Simulation summary

r²SCAN gives Ga₂ScY₅O₂ (Amm2) an a-axis lattice constant of 9.200 angstrom, a cell length b of 3.616 angstrom, a unit-cell edge length c of 12.28 angstrom, a ρ_calc of 5.372 g/cm³, an average nearest-neighbour interatomic distance of 2.493 angstrom and a smallest first-neighbour distance of yttrium of 2.430 angstrom. MACE-MPA-0 (machine-learned potential) predicts that AgLi₂AsSeS₃ (Cm) has a V/N of 22.5 Å³/atom. r2SCAN+D3(BJ) gives ZrHf₄S₉Te (P3m1) (biaxial ε∥ = +1%, (0001) plane) an a-axis lattice constant of 3.693 angstrom, a unit-cell edge length c of 29.71 angstrom, a ρ_calc of 5.778 g/cm³, an average nearest-neighbour interatomic distance of 2.570 angstrom, a smallest first-neighbour distance of sulfur of 2.509 angstrom and a longest S bond length in the first coordination shell of 2.571 angstrom. GGA-PBEsol gives AgNiCo₃Nb (R3m) a DOS within ~0.2 eV of EF of 1.067 states/eV per atom, a spin polarization near the Fermi level of -43.86 % and a maximum local spin moment of 0.877 Bohr magnetons. CHGNet 0.3.0 (machine-learned potential) gives CuLi₂SbS₄ (Pc) (biaxial ε∥ = -1%, (001) plane) a V/N of 21.2 Å³/atom. GGA-PBEsol predicts that Ti₃ErN₄ (P6₃/mmc) has a net magnetic moment μ of 0.30 μB per atom. r2SCAN+D3(BJ) gives C₇H₄Br₂O (P2₁/m) (biaxial ε∥ = +1.5%, (010) plane) a V/N of 13.0 Å³/atom. In experiments on unstrained C7H4Br2O (P21/m), the volume is 12.96 Å³/atom (123 K, diffraction). r2SCAN-L predicts that AlMn₃V₂ (P4/mmm) (remark: doubtful) has a DOS within ~0.2 eV of EF of 0.590 states/eV per atom, a spin polarization near the Fermi level of 18.37 % and a maximum local spin moment of 2.678 Bohr magnetons.